Calculated properties

- YScAlN3 [P2/m, No. 10]: MACE-MPA-0 (machine-learned potential) volume 11.6 Å³/atom
- Co2NiSi6(100) slab [Immm, No. 71], 5.7 Å thick film: GGA-PBE surface energy 1.62 J/m2
- TaVWN3 [P-6]: revTPSS (remark: doubtful: it includes the strain energy of another functional's geometry) formation energy -0.81 eV/atom
- pyrite-type PdSe2(111) slab, 7.2 Å thick film: GGA-PBE work function 5.42 eV [lab value: PdSe2 (puckered pentagonal layered, Pbca): work function 4.88 eV (film, 20 layers, Kelvin probe force microscopy)]